Computed values

Ga8Os3Y3 in Pm-3m / r2SCAN / net moment: 0.00 μB/atom
BaLa2SbTe2 in P-3m1 / r2SCAN+rVV10 / energy of formation: -1.84 eV/atom
Au3LuO6 in C2/m / r2SCAN / bulk modulus: 59 GPa
CrMn7Si16O40 in P1 / r2SCAN+U / density: 4.08 g/cm³ / energy above competing phases: 86 meV/atom
Ti12NaB6O6N6 in P-62m / r2SCAN / energy of formation: -2.05 eV/atom
Pd7AgO12(001) surface in P2/m / r2SCAN / surface energy: 1.29 J/m2
CuI in Pnma / HSE06+D3 / volume: 25.9 Å³/atom; vs experimental value: CuI (F-43m): volume 27.74 Å³/atom (diffraction)
BaCu4Ag in Cmmm, (201) surface / r2SCAN / work function: 2.89 eV
AlW3B3 in Cmcm / r2SCAN / volume: 10.8 Å³/atom
MnTiSb in F-43m / r2SCAN / density: 6.28 g/cm³ / cohesive energy: 3.76 eV/atom / states at Fermi level: 0.268 per eV per atom
B6AsP5 in C2 / an optimally tuned hybrid (PBE-based, with a spin-orbit correction) / computed excess of the least direct gap over the band gap, by the optimally tuned hybrid: 0.14 eV
UTh2Sm2O10(01-15) surface in R-3m, on: anion / r2SCAN / adsorption energy of H on an anion: -1.35 eV
Ti2ON in I41/amd / r2SCAN / energy of formation: -2.27 eV/atom
Be3Zn2MgS6(210) surface in Pna21 / r2SCAN / surface energy: 0.55 J/m2
HfSnO4 in Pmma, (100) surface / r2SCAN / ionization energy: 7.53 eV
Ti35N36 in P2/m / r2SCAN / shear modulus: 199 GPa / Young's modulus: 485 GPa
TcPtP8F24 in P-43m / r2SCAN+rVV10 / computed band gap: 1.48 eV
Ce2AsO2 in I4/mmm / r2SCAN / energy of formation: -2.97 eV/atom
BeZn2Si3As6 in I-42d, (110) surface, slab: large / the study of adsorption in HSE06 (starting from r2SCAN's structures) / adsorption energy of H by HSE06: 0.04 eV
Ti9Si2C6 in P-31m / r2SCAN / computed band gap: 0.00 eV
Ca2Cu9Ti8Ru4O36 in Immm / r2SCAN / volume: 10.2 Å³/atom
Ge3I4Br2 in Fdd2 / evGW0 from r2SCAN / least direct gap by evGW0: 3.36 eV
rhenium triiodide (ReI3) in Pmmn / HSE06 / computed least direct gap: 1.05 eV / computed band gap with spin-orbit coupling: 0.80 eV
SrGeOSe2 in P212121 / r2SCAN+rVV10 / shear modulus: 18 GPa / Young's modulus: 45 GPa